## Zn2As2O7 in C2/m
hybrid DFT (HSE06) results
computed band gap: 4.17 eV

## Sc5Cu4Ag in P4/mmm
DFT (r2SCAN) results
computed band gap: 0.00 eV

## Ca2Ge3 in Cmcm
DFT (r2SCAN) results
computed band gap: 0.00 eV

## C12H14Cl2N2O8 in P-1
r²SCAN+rVV10 results
computed band gap: 3.60 eV

## HgZn3Te4 in Pmn21
hybrid DFT (HSE06) results
computed band gap: 1.65 eV

## NaGeO(PO4) in C2/c
hybrid DFT (HSE06) results
computed band gap: 5.66 eV

## Na4Bi2O5 in P-1
DFT (r2SCAN) results
computed band gap: 2.51 eV

## Cs2TmLuO4 in P-3m1
DFT (r2SCAN) results
remark: 4f levels left out
computed band gap: 3.09 eV

## Li2MnBr6 in R-3
r²SCAN+U+rVV10 results
computed band gap: 0.53 eV

## InAlSb2 in R3m
r²SCAN+rVV10 results
computed band gap: 0.93 eV

## BaZnAs2 in I4/mmm
r²SCAN+rVV10 results
computed band gap: 0.00 eV

## Cs2HgO2 in I4/mmm
GW (G0W0 from r²SCAN) results
computed band gap: 4.22 eV

## Hg3AsSe4Br in P63mc
hybrid DFT (HSE06) results
computed band gap: 1.91 eV
lab value: optical gap = 2.1 eV (taken as an indirect gap, at an unstated temperature, from a Tauc plot of absorption, on a single crystal)

## CsNp(AsO4)2 in P-3
hybrid DFT (HSE06) results
computed band gap: 3.22 eV

## SnWF5 in C2/c
hybrid DFT (HSE06) results
computed band gap: 2.83 eV

## NaCuTiO3 in Pnma
hybrid DFT (HSE06) results
computed band gap: 2.94 eV